Al1 Lu1 O3 (#155) was studied in revPBE, where its calculated band gap equals 4.40 eV.
Within PBEsol, a sheet of InBCO is found to have a lowest optical phonon at the zone centre (negative if imaginary) of 76.71 cm⁻¹.
Within MS2, cubic HfO2 (#225) (under 8 GPa pressure) is found to have a volume of 10.4 Å³ per atom. Experimentally, HfO2 (Fm-3m) at ambient pressure has a volume of 11.15 Å³/atom (diffraction).
Li2 Pd1 Pt1 Zn4 (#166) was studied in LDA, where its volume equals 13.1 Å³ per atom.